Simulation summary

MoSCl (space group F-43m) | HSE06+D3 | computed band gap 1.91 eV
KZr2S2 (potassium zirconium sulfide) (space group P-3m1) | r2SCAN meta-GGA | computed band gap 0.00 eV
NaScGaF7 (sodium scandium gallium fluoride) (space group C2) | r2SCAN meta-GGA | computed band gap 6.82 eV
Nb2TcRhAs2 (niobium technetium rhodium arsenide) (space group Pmn21) | r2SCAN meta-GGA | computed band gap 0.00 eV
bismuth zinc titanate (space group I4mm) | HSE06 hybrid DFT | computed band gap 2.73 eV
KLaF4 (space group P4/mmm) | r2SCAN meta-GGA | computed band gap 7.23 eV
Ba2ScO2(BO3) (space group Pnma) | r2SCAN meta-GGA | computed band gap 3.98 eV
MAX-phase Mo2GaC | r2SCAN meta-GGA | computed band gap 0.00 eV; vs experiment: band gap 0 eV (a metal, no gap)
aluminum antimonate (space group I41md) | r2SCAN meta-GGA | computed band gap 2.35 eV
TlPb2Br4Cl3 (space group C2/m) | DD-r²SCANH with spin-orbit coupling | computed band gap 3.08 eV
barium diselenide (space group C2/c) | r²SCAN+rVV10 | computed band gap 1.03 eV
cubic perovskite strontium hafnate | an optimally tuned hybrid with spin-orbit coupling | computed band gap 6.14 eV; vs experiment: band gap 6.1 eV (cubic perovskite)
RaAuAs (radium gold arsenide) (space group Cmcm) | HSE06 hybrid DFT | computed band gap 0.39 eV
Ba2BiTaO6 (space group R-3) | HSE06 hybrid DFT | computed band gap 3.62 eV; vs experiment: Ba2BiTaO6 (R-3): band gap 3.2 eV (film, 40 nm, optical absorption)
C15 LaNi2 | r2SCAN meta-GGA | computed band gap 0.00 eV; vs experiment: LaNi2 (phase not stated): band gap 0 eV (a metal, no gap)
wolframite-type scandium tantalate (space group P2/c) | DD-r²SCANH with spin-orbit coupling | computed band gap 6.60 eV